DFT results

TiSi2GeO8 in No. 2, under 12 GPa | DFT (PBEsol) | atomic volume: 8 Å³/atom
Al3As2Sb in No. 156, (10-10) in-plane biaxial strain of +1.5% | PET-OMat-S (machine-learned potential) (remark: without LO-TO splitting) | highest Γ-point phonon frequency: 343 1/cm
CdCl2 in No. 166, (0001) in-plane biaxial strain of -1.5% | HSE06 hybrid DFT | computed smallest valence-to-conduction band gap at the same k-point: 4.802 eV [observed: unstrained CdCl2 (R-3m): band gap = 6.4 eV (single crystal, near-normal-incidence reflectance)]
ZrTaSi2 in No. 25 | MS2 (remark: doubtful: the average over energy may be far from the value at the Fermi level itself, and can even change the other way) | density of electronic states g(E) within roughly 0.2 eV on either side of the Fermi level: 0.522 states/eV per atom
chalcopyrite BeSiN2 | PET-OMat-S (machine-learned potential) | ΔEf: -1.3 eV atom⁻¹
cubic AlN in No. 216 | AM05 | ΔEf: -1.5 eV atom⁻¹ [observed: AlN (P63mc): formation enthalpy = -302 kJ/mol]
GaTe, 2D sheet | PW91 | electron affinity: 3.9 eV
NbWCN in No. 51 | r2SCAN meta-GGA | density of electronic states g(E) within roughly 0.2 eV on either side of the Fermi level: 0.200 states/eV per atom
ordered In0.5Ga0.5S, 2D sheet | PBE+D3(BJ) | computed Eg: 2.0 eV
NbW2Ga6 in No. 21 | DFT (PBE) (remark: doubtful: it includes the strain energy of another functional's geometry) | ΔEf: 0.1 eV atom⁻¹
ZrSnSi2O8 in Immm | HSE06@PBE | computed Eg: 4.3 eV
WTiO4 in No. 65 | DFT (PBE) | ΔEf: -2.4 eV atom⁻¹
Zr3Ag in Pm-3m, -1.5% biaxial strain in the (001) plane | DFT (PBEsol) | atomic volume: 20 Å³/atom [observed: unstrained Zr3Ag (P4/mmm): volume = 20.78 Å³/atom (diffraction)]
Mg2CuZnO4 in Amm2 | MACE-MPA-0 (machine-learned potential) | K0: 107 GPa
InGa2Al3N6 in No. 8, under 8 GPa | DFT (PBE) (remark: doubtful) | direction-averaged hole mass mh (harmonic mean): 0.749 m₀
KCdSb in No. 129, -1.5% uniaxial strain parallel to [110] | SevenNet-0+D3(BJ) (machine-learned potential) (remark: without LO-TO splitting) | highest Γ-point phonon frequency: 131 1/cm
Bi2Te3 in No. 166, (0001) in-plane biaxial strain of +1.5%, no out-of-plane cell relaxation | MS2 (remark: doubtful: the gap is so narrow that the bands may be inverted) | electron band mass: 0.09 m₀ [observed: unstrained Bi2Te3 (tetradymite, R-3m): electron mass = 0.58 m_e (density-of-states)]
AgAsSe2 in No. 166 | DFT (PBEsol) | atomic volume: 21 Å³/atom [observed: volume = 22.54 Å³/atom (diffraction)]
rutile WO2 in No. 136 | DFT (PBE) | density of electronic states g(E) within roughly 0.2 eV on either side of the Fermi level: 0.251 states/eV per atom
YScN2 in No. 123 | DFT (PBEsol) | min. optical phonon freq. at Γ (imag. as negative): -135.5 1/cm
Hf2Ti2NbN5 in No. 8 | MACE-MPA-0 (machine-learned potential) (remark: without LO-TO splitting) | highest Γ-point phonon frequency: 554 1/cm
Ga4PSb3 in Pmm2 | PET-OMAD-S (machine-learned potential) | atomic volume: 26 Å³/atom
W2Ni3Si in P63/mmc | DFT (PBE) | atomic volume: 12 Å³/atom
antiperovskite Gd3AlC, (001) in-plane biaxial strain of +1%, no out-of-plane cell relaxation | r2SCAN meta-GGA (remark: doubtful) | density of electronic states g(E) within roughly 0.2 eV on either side of the Fermi level: 0.399 states/eV per atom | degree of spin polarisation around EF: -21.15 %
TiNbN2 in No. 141 | PET-OMAD-S (machine-learned potential) | ΔEf: -1.6 eV atom⁻¹
TiW2HfSi4 in No. 25 | SevenNet-l3i5 (machine-learned potential) | ΔEf: -0.3 eV atom⁻¹
TlGaSSe in P-6m2 | r2SCAN+D3(BJ) | theoretical density: 6.114 g/cm3 | average distance from each atom to its closest neighbor: 2.517 angstrom | length of lattice vector a: 3.855 angstrom | c-axis length: 16.25 angstrom | Tl-site bond length averaged over the 4 nearest neighbours: 2.636 angstrom
wurtzite BP | PBE+D3(BJ) | ΔEf: -0.5 eV atom⁻¹ [observed: BP (cubic, F-43m): formation enthalpy = -27.6 kcal/mol, or -0.598 eV/atom (298 K)]
KMgBi in No. 129 | DFT-LDA | elastic constant C13: 14.93 GPa | elastic constant C33: 40.15 GPa | elastic constant C44: 10.63 GPa | polycrystalline Poisson's ratio ν (Hill average): 0.256 | longitudinal sound velocity vl (polycrystalline): 3.108 km/s | polycrystalline transverse sound velocity: 1.780 km/s
SrMnO3 in P63/mmc, spins ferromagnetic | RPBE | magnetic moment: 0.6 Bohr magnetons per atom
SnTaTe4 in P-6m2 | optB88-vdW | density of electronic states g(E) within roughly 0.2 eV on either side of the Fermi level: 0.885 states/eV per atom
CuGaSiO4 in No. 9 | DFT (PBEsol) | electron band mass: 1.25 m₀